compound & symmetry & method & atomic volume [Å³/atom] & observed \\
\hline
Sc$_{2}$VIr$_{5}$B$_{2}$ (scandium vanadium iridium boride) & P4/mbm & GGA-PBE & 14 & volume 13.45 Å³/atom (diffraction) \\
HClO (hypochlorous acid) & P4$_{1}$ & r²SCAN+D4 & 20 & - \\
Ta2BeB6 & P6/mmm & GGA-PBE & 9 & - \\
MnTiI$_{5}$ (manganese titanium iodide) & P2/c & r²SCAN+U+rVV10 & 36 & - \\
LiYNi$_{4}$B$_{4}$ (lithium yttrium nickel boride) & C2 & r²SCAN & 11 & - \\
Mg$_{2}$ReO$_{4}$ (magnesium rhenium oxide) & Imm2 & r²SCAN & 11 & - \\
Ca$_{4}$Gd$_{3}$At$_{17}$ & Cm & r²SCAN & 50 & - \\
intermetallic BaRh$_{3}$PbBi$_{2}$ & R-3m & r²SCAN & 25 & - \\